DFT results

When WRuOs6 (P-6m2) is calculated with r2SCAN meta-GGA, the volume is 14.2 A^3/atom.

When BeTi₄O₉ (C2/c, no. 15) is calculated with DD-RSH-CAM, the computed band gap Eg is 5.03 eV.

We ran G0W0@r2SCAN on h-boron nitride and found that its computed G₀W₀+SOC gap difference Eg(direct) − Eg(fundamental) is 0.48 eV.

We ran r2SCAN meta-GGA on the (110) surface plane of CsWReSiN₆ (I4₁/a, no. 88) and found that its specific surface energy is 1.31 J/m².

We ran r2SCAN+rVV10 on MgP2 (Pna21) and found that its net spin moment is 0.00 Bohr magnetons per atom.

Experimentally, ScS (Fm-3m) has an electron–phonon coupling constant of 0.61 (rocksalt, ceramic, by McMillan's formula, specific heat with McMillan formula). When rock-salt scandium monosulphide (Fm3̄m, no. 225) is calculated with linear response in PBEsol, the electron-phonon coupling constant λ is 0.72.

When NiAs-type vanadium monotelluride (P6₃/mmc, no. 194) (temperature: 300) is calculated with r2SCAN meta-GGA (remark: without scattering by spins), the phonon thermal conductivity κph in the direction where it is highest, from the Boltzmann equation with r2SCAN at room temperature is 11.58 W/mK, the isotopically pure average lattice thermal conductivity at room temperature (r2SCAN, BTE) is 11.77 W/mK, the BTE-calculated LTC along the a axis at room temperature using r2SCAN is 10.96 W/mK, the lattice thermal conductivity along the b axis at room temperature (BTE, r2SCAN) is 10.96 W/mK and the lattice contribution to the c-axis thermal conductivity at room temperature from Boltzmann transport theory at the r2SCAN level is 11.58 W/mK.

When WO3 (P21/c) is measured, the electronic permittivity is 5 (300 K). When tungstia (P2₁2₁2₁, no. 19) is calculated with r2SCAN meta-GGA, the r2SCAN-calculated ε_inf is 5.24.